1. CdPbSeTe [P3m1], (11-20) surface, 9.2 Å film: optB88-vdW EA 3.68 eV
2. ZrSSe [P3m1], two-dimensional (2D) nanosheet, 2 layers: rSCAN (remark: doubtful) EA 5.27 eV
3. Pt₄SeS₇, two-dimensional (2D) nanosheet: DFT (PBE) (remark: doubtful) EA 4.70 eV
4. (0 1 0)-oriented Zr₃HfO₈ surface [Immm], 10.4 Å film: DFT (r2SCAN) EA 4.15 eV
5. (0 0 1)-oriented B1 potassium fluoride surface, 8.1 Å film: PBE+D3(BJ) EA 0.86 eV
6. karrooite (magnesium dititanate) [Cmcm], (0 0 1) slab, 5.1 Å film: DFT (PBE) EA 3.26 eV
7. (1 0 0)-oriented BiCdS₂Br surface [C2/m], 19.9 Å film: HSE06@PBE EA 3.94 eV
8. argutite (germania), (1 0 0) slab, 4.5 Å film: DFT (PBE) EA 6.08 eV
9. (1 1 0)-oriented chalcopyrite cadmium germanium arsenide surface [I-42d], 12.6 Å film: DFT (r2SCAN) EA 4.41 eV
10. (1 1 0)-oriented gallium phosphide surface, 7.7 Å film: PBE+D3(BJ) EA 4.12 eV [measured: electron affinity = 3.74 eV ((110) face, photoemission ionisation energy less the band gap)]
11. (0 1 0)-oriented Zn₂Cd₂Se₃Te surface [Cm], 6.3 Å film: DFT (PBEsol) EA 3.82 eV
12. (0001)-oriented Bi₂Mg₂Eu surface [P-3m1], 7.6 Å film: r²SCAN+D4 EA 2.92 eV